Simulation summary

formula & symmetry & system & theory & remark & result & observed \\
\hline
Mg2CdZnS4 & Cm & (010) surface, 4.0 Å film & HSE06 & - & electron affinity 2.98 eV & - \\
LaNi2SnP & P4/nmm & (100) surface, 8.5 Å film & r²SCAN & - & surface formation energy 1.10 J/m2 & - \\
SnCu3 & Pm-3m, no. 221 & (111) face, 11.0 Å thick & MS-B86bl & - & work function 4.36 eV & - \\
delafossite AgInO2 & R-3m & Ge substituting for Ag, 1 in 13 & HSE06 & - & calculated largest gap near EF 1.424 eV; calculated E_gap (HOMO-LUMO) 0.000 eV & undoped AgInO2 (R-3m): optical gap = 1.9 eV (optical onset) \\
Ti6CuTe2 & P-62m & (10-10) surface, 12.2 Å film & HSE06 & - & density of states N(E) averaged over approximately EF ± 0.2 eV 0.709 states/eV per atom & - \\
Ga3AlP2As2 & Amm2 & neutral P vacancy (next to 4 Ga), 32-atom cell & r²SCAN & - & average outward displacement of the defect's nearest neighbors -0.122 Å; maximum host-atom displacement 0.765 Å & - \\
SnHfS2Te2 & P2/m, no. 10 & free-standing 2D crystal, 1-layer & r2SCAN+D3(BJ) & doubtful & work function 5.45 eV & - \\
Ni15CoMn4 & P4/mmm, no. 123 & - & r2SCAN+rVV10 & doubtful: it includes the strain energy of another functional's geometry & formation energy per atom -0.18 eV atom⁻¹ & - \\
Co2NbTe3 & P21/m, no. 11 & free-standing 2D crystal, 1-layer & r2SCAN+rVV10 & doubtful: differences from other cells or methods may come from unequal k-meshes, smearings or other settings & spin polarisation of the electronic states near the Fermi level -43.11 % & - \\
Ti2C & I41/amd, no. 141 & O atom occupying a C lattice site, 1/8 substitution & r²SCAN & - & substitutional energy -3.34 eV & - \\
Al3Pt2 & P-3m1, no. 164 & Mo atom occupying a Pt lattice site, 1/18 substitution & rev-vdW-DF2 & - & density of states N(E) averaged over approximately EF ± 0.4 eV 0.284 states/eV per atom & - \\
In5AlAs6 & Pm & neutral As-on-In antisite (site 3 of 5), 24-atom cell, from the pure elements & PBEsol+D3(BJ) & doubtful: it includes the strain energy of another functional's geometry & formation energy E_f 1.55 eV & - \\
Ni2La2GeSi & P-6m2, no. 187 & Pt atom occupying a Ni lattice site (next to 3 Ge), 1/8 substitution & optPBE-vdW & - & density of states N(E) averaged over approximately EF ± 0.4 eV 0.915 states/eV per atom & - \\
PbTlBr3 & Cmcm, no. 63 & (100) face, 8.7 Å thick & LDA & - & E_vac − E_VBM 6.34 eV & - \\
Sc3LaAs4Te4 & Pm, no. 6 & - & MACE-MPA-0 (machine-learned potential) & - & formation energy per atom -1.03 eV atom⁻¹ & - \\
CrMo2NbN4 & P3m1, no. 156 & F atom occupying a N lattice site (next to 6 Mo), 1/16 substitution & LDA & - & density of states N(E) averaged over approximately EF ± 0.4 eV 0.569 states/eV per atom & - \\